First-principles data

PET-OMat-S+D3(BJ) (machine-learned potential) gives rhombohedral Sb₂STe₂ (R3m, #160) (pressure: 1.5 GPa) (remark: without LO-TO splitting) a top optical phonon of 200 cm⁻¹.

Experiment gives NaO (P-62m) a highest zone-centre phonon of 794 cm⁻¹ (powder, Raman). PBE predicts that NaO (P-62m) (remark: without LO-TO splitting) has a top optical phonon of 828 cm⁻¹.